Calculated properties

SrHfP2 in R-3m was studied in the RPA on formation and cohesion (on r2SCAN's orbitals), where its formation energy by the RPA equals -1.32 eV per atom and its cohesive energy by the RPA equals 4.96 eV per atom. Mg3BN3 in P6_3/mmc, #194 was studied in the RPA on formation and cohesion (on r2SCAN's orbitals), where its formation energy by the RPA equals -1.01 eV per atom and its cohesive energy by the RPA equals 4.44 eV per atom. LaCdTl in P6_3/mmc, #194 was studied in the RPA on formation and cohesion (on r2SCAN's orbitals), where its formation energy by the RPA equals -0.40 eV per atom. Within the RPA on formation and cohesion (on r2SCAN's orbitals), RuB in F-43m, #216 is found to have a formation energy by the RPA of 0.64 eV per atom and a cohesive energy by the RPA of 5.45 eV per atom. Within the RPA on formation and cohesion (on r2SCAN's orbitals), Rb2LiSbCl6 in Fm-3m, #225 is found to have a formation energy by the RPA of -1.71 eV per atom. Within the RPA on formation and cohesion (on r2SCAN's orbitals), Sr3(BO3)P in P6_3/mmc, #194 is found to have a formation energy by the RPA of -2.59 eV per atom and a cohesive energy by the RPA of 5.20 eV per atom. Within the RPA on formation and cohesion (on r2SCAN's orbitals), V5Si3N in P6_3/mcm, #193 is found to have a formation energy by the RPA of -0.69 eV per atom. Within the RPA on formation and cohesion (on r2SCAN's orbitals), ilmenite-type CuVO3 in R-3, #148 is found to have a formation energy by the RPA of -1.81 eV per atom. SrSiN2 in P21/c was studied in the RPA on formation and cohesion (on r2SCAN's orbitals), where its formation energy by the RPA equals -1.31 eV per atom and its cohesive energy by the RPA equals 5.19 eV per atom. Within the RPA on formation and cohesion (on r2SCAN's orbitals), Sb2O5 in C2/c is found to have a formation energy by the RPA of -1.42 eV per atom and a cohesive energy by the RPA of 3.96 eV per atom. Experiment gives Sb2O5 (C2/c) a formation enthalpy of -1.439 eV/atom (298 K) and a cohesive energy of 4.2 eV per atom. Sr3Si2As4 in C2/c, #15 was studied in the RPA on formation and cohesion (on r2SCAN's orbitals) (remark: from grey As), where its formation energy by the RPA equals -0.95 eV per atom. Within the RPA on formation and cohesion (on r2SCAN's orbitals), Fe2CoAl in Immm (remark: from ferromagnetic hcp Co) is found to have a formation energy by the RPA of -0.184 eV per atom. Within the RPA on formation and cohesion (on r2SCAN's orbitals), BaSn3S4 in R-3m, #166 (remark: from white Sn) is found to have a formation energy by the RPA of -0.90 eV per atom. Within the RPA on formation and cohesion (on r2SCAN's orbitals), NdRuSi3 in I4mm, #107 is found to have a formation energy by the RPA of -0.60 eV per atom. Sc5AsSe4 in Immm was studied in the RPA on formation and cohesion (on r2SCAN's orbitals) (remark: from grey As), where its formation energy by the RPA equals -1.72 eV per atom. Within the RPA on formation and cohesion (on r2SCAN's orbitals), B3 AlAs (remark: from grey As) is found to have a formation energy by the RPA of -0.67 eV per atom. Experimentally, it has a formation enthalpy of -116.3 kJ/mol (298.15 K). A15 Mo3Sn in Pm-3n, #223 was studied in the RPA on formation and cohesion (on r2SCAN's orbitals) (remark: from white Sn), where its formation energy by the RPA equals -0.03 eV per atom. Co2VGa in Fm-3m, #225 was studied in the RPA on formation and cohesion (on r2SCAN's orbitals) (remark: from ferromagnetic hcp Co), where its formation energy by the RPA equals -0.266 eV per atom. When it is measured, the formation enthalpy is -113.6 kJ/mol (powder, 298 K, high-temperature direct synthesis calorimetry). SrTi(BO3)2 in R-3, #148 was studied in the RPA on formation and cohesion (on r2SCAN's orbitals) (remark: from hcp Ti), where its formation energy by the RPA equals -3.029 eV per atom. Mg3Al2Se6 in R-3m, #166 was studied in the RPA on formation and cohesion (on r2SCAN's orbitals), where its formation energy by the RPA equals -1.32 eV per atom and its cohesive energy by the RPA equals 3.57 eV per atom. Within the RPA on formation and cohesion (on r2SCAN's orbitals), TiCu4Al in Cmmm, #65 (remark: from hcp Ti) is found to have a formation energy by the RPA of -0.197 eV per atom. Ti4MnBi2 in I4/mcm, #140 was studied in the RPA on formation and cohesion (on r2SCAN's orbitals) (remark: from hcp Ti and α-Mn), where its formation energy by the RPA equals -0.256 eV per atom. Within the RPA on formation and cohesion (on r2SCAN's orbitals), MgB4 in Pnma, #62 is found to have a formation energy by the RPA of -0.16 eV per atom and a cohesive energy by the RPA of 4.91 eV per atom. As measured, it has a formation enthalpy of -105.02 kJ/mol (powder, 298.15 K, equilibrium pressure). Within the RPA on formation and cohesion (on r2SCAN's orbitals), Sr2ZnMoO6 in I4/m, #87 is found to have a formation energy by the RPA of -2.55 eV per atom and a cohesive energy by the RPA of 5.08 eV per atom.